Calculated properties

Formula & Symmetry & System & experiment & Theory & Atomic volume [Å³ per atom] \\
\hline
monoclinic Ge$_{2}$Bi$_{2}$Te$_{5}$ & #8 & +2% biaxial strain in the (010) plane & - & optB88-vdW & 36.1 \\
trigonal Ga$_{2}$AlAs$_{2}$Sb & #156 & - & - & r2SCAN meta-GGA & 24.8 \\
tetragonal tantalum(V) oxide (Ta$_{2}$O$_{5}$) & #139 & at 1.5 GPa & Ta2O5 (Pmmm) at ambient pressure: volume 12.73 Å³/atom (diffraction) & DFT (PBE) & 19.1 \\
RbCd2AsSe & I-4m2 & - & - & DFT-LDA & 31.8 \\